Simulation summary

formula  space group  case  measured  theory  remark  result
Bi2S3  -  nanosheet, on the lattice of Bi2Se3  -  DFT-HSE06  -  computed lowest direct bandgap 1.967 eV
hexagonal CoCu  P-6m2  +2% uniaxial strain along [11-20]  -  DFT-PBEsol  -  c-axis length 4.169 Å; D_calc 9.209 g/cm3; average nearest-neighbour interatomic distance 2.455 Å; distance from cobalt to the closest atom in its first coordination shell 2.455 Å; first-shell Co bond distance (max.) 2.536 Å; average transverse strain -0.665 %
brucite MgH2O2  -  +4.5% shear strain between [0001] and [1-100]  -  MACE-MPA-0+D3(BJ) (machine-learned potential)  -  softest optical mode frequency at q = 0 (negative if unstable) 277.5 1/cm
face-centered cubic Ti  -  -  Ti (P63/mmc): volume = 17.66 Å³/atom (diffraction)  DFT (LDA)  -  cell volume per atom 16.0 Å^3/atom
Ni3CdGe4O8  Pm  -  -  r²SCAN+rVV10  not the ground state  N(E) within ~0.4 eV of E_F 0.128 states/eV per atom; near-E_F spin polarization -81.47 %; largest atomic spin magnetic moment 1.617 μB
hexagonal EuPtBi  P-6m2  at 2 GPa  -  DFT-PBEsol  -  net magnetic moment μ 2.26 μB per atom
monoclinic Ag2PdSn  Pm  +0.8% uniaxial strain along [100]  -  MACE-MPA-0 (machine-learned potential)  -  cell volume per atom 18.4 Å^3/atom
orthorhombic LiTaO3  Cmcm  -  -  DFT-PBEsol  without LO-TO splitting  maximum zone-center phonon frequency (no LO-TO splitting) 878 1/cm
tetragonal Rb2HgF4  I4/mmm  -  -  AM05  -  cell volume per atom 20.3 Å^3/atom
B2 CoAl  -  -2% biaxial strain in the (001) plane  -  WC  -  N(E) within ~0.2 eV of E_F 0.437 states/eV per atom; mean Fermi velocity ⟨v_F⟩ 2.934 10⁵ m/s
TaNbC2  P4/mmm  -0.75% uniaxial strain along [110]  -  PET-OMat-S (machine-learned potential)  -  strain energy E_s 1.151 meV per atom; uniaxial stress (tension positive) -4.416 GPa
hexagonal In  P63/mmc  -  -  DFT-r2SCAN  -  N(E) within ~0.2 eV of E_F 0.453 states/eV per atom; mean Fermi velocity ⟨v_F⟩ 12.04 10⁵ m/s
rhombohedral ordered Sc0.5In0.5N  R-3m  +2.4% biaxial strain in the (0001) plane  -  DFT-PBEsol  -  computed band gap E_g 1.87 eV
hexagonal CdTe  -  -  CdTe (F-43m): highest zone-centre phonon = 141 cm⁻¹ (Raman scattering)  DFT-r2SCAN  without LO-TO splitting  maximum zone-center phonon frequency (no LO-TO splitting) 143 1/cm
rhombohedral GeSi13  R3m  -2% biaxial strain in the (0001) plane  -  GFN1-xTB (tight binding)  doubtful: the gap is so narrow that the bands may be inverted  directionally averaged hole effective mass (harmonic mean) 0.300 m0
ScInSi2O7  C2  at 3 GPa  -  DFT-PBEsol  -  cell volume per atom 11.6 Å^3/atom